Simulation summary

Crystal & Symmetry & Case & Method & V/N [Å^3/atom] & measured \\
\hline
tetragonal PdZn2Au & P4/mmm, No. 123 & - & GGA-PBEsol & 14.5 & - \\
monoclinic RhLi2K2O4 & C2/m, No. 12 & - & SevenNet-l3i5 (machine-learned potential) & 12.5 & - \\
SrMnIrAs2 & F222 & - & GGA-PBEsol & 19.2 & - \\
cubic magnesium telluride (MgTe) & F-43m, No. 216 & 1.5 GPa & GGA-PBEsol & 32.1 & MgTe (P63mc) at ambient pressure: volume 33.00 Å³/atom (diffraction) \\
Ba4PtAg & C2/m & - & PET-OMat-S (machine-learned potential) & 49.8 & - \\
monoclinic Cu9PtZn2Ni3 & Cm, No. 8 & - & PET-OMat-S (machine-learned potential) & 12.1 & - \\
Ga2TeSe & Ima2 & - & GGA-PBEsol & 24.3 & - \\
tetragonal ZnNi2Sc & P4/mmm, No. 123 & - & LDA & 12.7 & - \\